DFT (PBEsol) gives In6CrO12 [R-3] (remark: doubtful) an electron effective mass of 1.88 m_0.

GLLB-SC predicts that Al4PSbAs2 [#82] (+0.8% biaxial strain parallel to (001)) has a calculated minimum direct band gap of 2.019 eV.

DFT (PBEsol) predicts that PdNi [#164] (-2% biaxial strain parallel to (0001)) has a magnetization M of 0.47 μB per atom.

r2SCAN meta-GGA predicts that Si3GeO8 [#47] has a calculated minimum direct band gap of 4.870 eV.

AM05 predicts that Sr2ZrRuO6 [#87] has a density of states N(E) averaged over approximately EF ± 0.2 eV of 0.281 states/eV per atom, a spin polarization around the Fermi energy of -78.82 % and a largest on-site spin moment of 1.294 Bohr magnetons.

PET-OMat-S (machine-learned potential) gives a nanosheet of ZnH2O2 a min. optical phonon freq. at Γ (imag. as negative) of 202.5 cm-1.

SevenNet-l3i5 (machine-learned potential) gives MgZn3O4 [#6] an average volume per atom of 12.4 Å³ per atom.

DFT (PBE) predicts that fergusonite LuTaO4 [#15] has a calculated minimum direct band gap of 4.145 eV.

GFN1-xTB (tight binding) predicts that SnSi4C5 [#156] has a mh* (harmonic average over directions) of 1.168 m_0.

DFT (PBEsol) gives PbTiN2 [#187] a magnetization M of 0.25 μB per atom.

PET-OMAD-S (machine-learned potential) gives RuC2 [#59] a polycrystalline shear modulus in the Voigt-Reuss-Hill approximation of 143.9 GPa, a Hill-averaged Young's modulus of 366.7 GPa, a maximum zone-centre phonon frequency ω_max of the modelled cell of 1472 cm-1, a ν_VRH of 0.274, a polycrystalline P-wave velocity of 8.015 km s⁻¹ and a polycrystalline transverse sound velocity of 4.471 km s⁻¹.

SCAN predicts that In2Al3P3As2 [#160] (+2.4% biaxial strain parallel to (0001)) has an electron effective mass of 0.12 m_0.

DFT (PBEsol) predicts that Sn5GeSi10 [#3] (-1% biaxial strain parallel to (100)) has an average volume per atom of 24.0 Å³ per atom.

DFT (PBE) predicts that paraelectric LiNbO3 [R-3c] has an average volume per atom of 11.1 Å³ per atom. In the lab, LiNbO3 (R-3c) shows a volume of 10.29 Å³/atom (diffraction).

RPBE+D3 predicts that MgCu4Sn [#216] (at a pressure of 8 GPa) has an average volume per atom of 13.4 Å³ per atom.

DFT (PBEsol) gives CuCoAl [Pmmm] (remark: without LO-TO splitting) a highest-frequency Γ mode without LO–TO splitting of 429 cm-1.

DFT (PBEsol) gives Mg3Zn3S4Se2 [#8] an average distance from the Zn site to its 6 nearest neighbors of 2.665 angstrom.

DFT (PBEsol) predicts that rhombohedral Al4C3 (uniaxial strain ∥ [0001]: -1%) has a calculated energy gap of 1.24 eV. Measurements on unstrained Al4C3 (R-3m) find a band gap of 2.3 eV (single crystal, optical absorption).

PET-MAD-S 1.6 (machine-learned potential) predicts that MgCu2 [I4/mmm] has an average volume per atom of 13.9 Å³ per atom. Experimentally, MgCu2 (Fd-3m) has a volume of 14.42 Å³/atom (diffraction).

DFT (PBE) gives Hf4SSe5Te2 [Pm] a density of states N(E) averaged over approximately EF ± 0.4 eV of 0.386 states/eV per atom.

rev-vdW-DF2 gives brucite-type CdH2O2 a B0 of 48 GPa. In the lab, it shows a bulk modulus of 37.6 GPa (powder, 300 K, X-ray diffraction in a diamond anvil cell).

r2SCAN meta-GGA predicts that LiF [#225] has a theoretical density of 2.735 g cm⁻³, an average nearest-neighbor distance of 1.989 angstrom, a unit cell dimension a of 3.979 angstrom and an average distance from the Li site to its 6 nearest neighbors of 1.989 angstrom. When LiF (Fm-3m) is measured, the density is 2.6 g/cm³ (single crystal, 293 K) and a = 4.026 Å (cubic, 298 K, asymmetric X-ray film method).

DFT (PBEsol) predicts that MgZn2O3 [#146] (at a pressure of 5 GPa) has a static relative permittivity of 7.8.

DFT (PBEsol) predicts that a nanosheet of ZrSnS2Se2 (strained +2% along both in-plane axes) has a valence band maximum below the vacuum level of 6.28 eV.